Compound, Symmetry, System, Functional, Remark, Result, measured
A15 Mo3Al, Pm-3n, -, DFT (PBEsol), -, density of states N(E) averaged over approximately E_F ± 0.4 eV 0.420 states/eV per atom; shear modulus (VRH average) 130.4 GPa; Young's modulus (Voigt–Reuss–Hill average) 331.4 GPa; C11 461.9 GPa; C12 129.8 GPa; C44 110.9 GPa, -
AlInO3, P63/mmc, "(10-10) surface plane, 8.5 Å film", PBE+D3, -, electron affinity (EA) 4.29 eV, -
GeSn2N4, P21/m, "(010) surface, 6.6 Å film", RPBE, -, valence band maximum below the vacuum level 5.54 eV, -
SeTe5, C2, "(100) surface plane, 17.5 Å film", HSE06@PBE, -, electron affinity (EA) 4.57 eV, -
ordered Zn0.5Cd0.5Te, P-4m2, "Bi incorporated on the Cd sublattice (BiCd), 25% Bi", DFT (r2SCAN), "doubtful: the moment doesn't fit the electron count, so bands are partly filled on this k-mesh", total spin magnetic moment of the cell 0.648 μB; maximum local spin moment 0.187 μB, -
Y3HoN4, Pm-3m, -, DFT (PBEsol), -, excess enthalpy over a mechanical mixture of Fm-3m HoN and Fm-3m YN -1.997 meV atom⁻¹; Poisson's ratio (Voigt–Reuss–Hill average) 0.200; longitudinal wave velocity of the polycrystalline aggregate 6.885 km s⁻¹; polycrystalline shear wave velocity 4.218 km s⁻¹; θ_D from the mean sound velocity 572.5 K, -
ordered AgBr0.5I0.5, R3m, "(11-20) surface plane, 4.5 Å film", RPBE+D3, -, theoretical lowest direct band-gap energy E_dir 2.299 eV, -
MoN2Ti, P-3m1, "(10-10) surface plane, 12.3 Å film", DFT (PBE), -, density of states N(E) averaged over approximately E_F ± 0.2 eV 0.377 states/eV per atom, -
cesium tin(IV) iodide, Fm-3m, -, DFT (PBE), -, unit-cell edge length a 12.05 Å, a = 11.67 Å
Co2Fe2NiPt, Amm2, "(010) surface plane, 7.3 Å film", DFT (r2SCAN), -, density of states N(E) averaged over approximately E_F ± 0.2 eV 0.718 states/eV per atom; spin polarisation in the vicinity of the Fermi level -57.90 %; maximum local spin moment 3.166 μB, -
BiSbSeTe2, R3m, -, PBE+D3(BJ), -, shear modulus (VRH average) 24.42 GPa; Young's modulus (Voigt–Reuss–Hill average) 60.54 GPa; C11 82.58 GPa; C12 19.95 GPa; C13 26.12 GPa; C33 47.76 GPa, -
rutile-type silica, -, "(001) surface plane, 5.4 Å film", DFT (PBE), -, theoretical energy gap 4.11 eV, "bulk SiO2 (P42/mnm): optical gap 8.75 eV (single crystal, 290 K, optical absorption threshold)"
Cd2SeTe2Zn, P3m1, "(11-20) surface plane, 8.8 Å film", DFT (PBE), -, theoretical lowest direct band-gap energy E_dir 1.446 eV, -
AsFeSi, F-43m, "neutral As-on-Si antisite (AsSi), 24-atom cell", DFT (PBEsol), -, mean radial shift ⟨Δr⟩ of the defect's first neighbours (negative if inward) 0.009 Å; largest displacement of a host atom 0.051 Å, -
ordered Ga0.25Al0.75Sb0.5As0.5, Pm, -, PET-MAD-S 1.6 (machine-learned potential), -, incompressibility 59 GPa, -
orthorhombic zinc chloride, -, -, DFT (PBEsol), -, theoretical energy gap 4.02 eV, -
Na4SeSO8, F222, "F substituting for O (4-fold site), 1 in 16", HSE06@PBE, -, theoretical width of the largest electronic gap close to E_F 3.322 eV; theoretical energy gap between occupied and unoccupied states 2.066 eV; total spin magnetic moment of the cell 1 μB; maximum local spin moment 0.157 μB, -
ordered Sn1.5Ge0.5SiN4, Pm, "Bi incorporated on the Sn sublattice (BiSn) (site 3 of 3), 1 in 6", DFT (PBEsol), -, unit-cell edge length a 7.952 Å; unit cell dimension b 3.214 Å; c-axis lattice parameter 8.058 Å; average nearest-neighbor distance at the 4-coordinate dopant site 2.158 Å; volumetric strain based on volume per atom 0.676 %, -
AlGa2N8Nb3, Pm, -, rev-vdW-DF2, -, mean atomic volume 13.9 Å³/atom, -
Ga2InO6Sc, R3, "neutral O vacancy defect (VO) (site 2 of 2), 40-atom cell, from the pure elements", DFT (PBEsol), -, defect formation enthalpy ΔH_f 4.19 eV, -
CN2Nb2Zr, I4/mmm, "(001) surface plane, 20.0 Å film", DFT (PBE), doubtful: it includes the strain energy of another functional's geometry, surface energy γ 1.02 J m-2, -
aluminum phosphide, -, "slab cut parallel to the (110) plane, about 10 Å thick, with As for the outermost P", DFT (PBEsol), -, valence band maximum below the vacuum level 5.49 eV, -
Sb2STe2, R3m, -, SevenNet-0+D3(BJ) (machine-learned potential), -, lowest zone-center optical phonon frequency (negative if imaginary) 38.62 cm^-1, -
Ga4TeSe3, P3m1, "As substituting for Se (site 2 of 3), 16.7% As", r2SCAN+D3(BJ), doubtful, total spin magnetic moment of the cell 0.108 μB; maximum local spin moment 0.041 μB, -